Computed values

| Formula | Space group | Case | experiment | Functional | Remark | Result |
|---|---|---|---|---|---|---|
| BaSnZr2O6 | Pmm2, orthorhombic | -0.5% biaxial strain in the (001) plane | - | r2SCAN+SOC | - | computed energy band gap 3.17 eV |
| ScInBN3 | P-3m1 | - | - | PBE | - | hole conductivity effective mass (directional harmonic mean) 0.567 mₑ |
| HgPbO3 | R32 | +2% biaxial strain in the (0001) plane | - | AM05 | - | computed energy band gap 0.00 eV |
| WMo2ReS8 | P-6m2, hexagonal | -1.2% biaxial strain in the (0001) plane | - | PBE+D3(BJ) | - | average DOS within approximately ±0.4 eV of the Fermi level 0.240 states/eV per atom; E_strained − E_unstrained 3.663 meV per atom; mean in-plane stress σ∥ (positive = tensile) -2.760 GPa |
| ordered Ge1.5Si1.5N4 | Imm2, orthorhombic | -1.5% uniaxial strain along [100] | - | PBE | - | volume per atom 9.2 Å³ per atom |
| W2SSe2Te | P3m1 | P3m1 order with 17% unlike pairs | - | rev-vdW-DF2 | - | volume per atom 21.0 Å³ per atom |
| ordered K0.5Rb0.5H | P4/mmm, tetragonal | - | - | vdW-DF-C09 | without LO-TO splitting | highest-frequency Γ mode without LO–TO splitting 795 cm-1 |
| MnCoPtNi | Pmmm, orthorhombic | - | - | PBEsol | - | density 12.80 g/cm^3; average distance from each atom to its closest neighbor 2.547 Å; lattice parameter a 3.586 Å; lattice constant b 3.616 Å; c-axis lattice parameter 3.678 Å; average of the 12 shortest interatomic distances from the Mn site 2.565 Å |
| L12 AuAg3 | Pm-3m, cubic | on the lattice of MgAg3 | - | PBE | - | isotropic Poisson ratio (VRH) 0.373; polycrystalline longitudinal sound velocity 3.300 km s⁻¹; transverse sound velocity vt of the polycrystalline aggregate 1.486 km s⁻¹; Debye temperature ΘD from the average sound velocity 190.4 K |
| ordered InTe0.25Se0.375S0.375 | P3m1, trigonal | - | - | PBE+D3(BJ) | - | volume per atom 29.4 Å³ per atom |
| In2BP3 | P3m1, trigonal | - | - | MACE-MPA-0 (machine-learned potential) | - | modulus of rigidity (Hill average) 19.38 GPa; Hill-averaged Young's modulus 53.27 GPa; C11 86.41 GPa; C12 61.33 GPa; C13 50.33 GPa; C33 151.9 GPa |
| GaAl3N4 | Cc | - | Al0.75Ga0.25N (alloy, wurtzite, P63mc): band gap = 5.25 eV (film, 300 K, deep-UV photoluminescence) | PBE0@PBE | - | computed lowest direct band-gap energy E_dir 5.181 eV |
| WSSe | - | freestanding sheet | - | PBEsol | - | computed energy band gap 1.82 eV |
| Ti3Al3C5 | P63/mmc, hexagonal | - | - | PBEsol | - | bulk modulus K 212 GPa |
| VWN2 | Imm2, orthorhombic | -2% biaxial strain in the (010) plane | - | PBEsol | - | computed energy band gap 0.00 eV |
| NaAgH2O2 | Pma2, orthorhombic | - | - | PBEsol | - | volume per atom 10.2 Å³ per atom |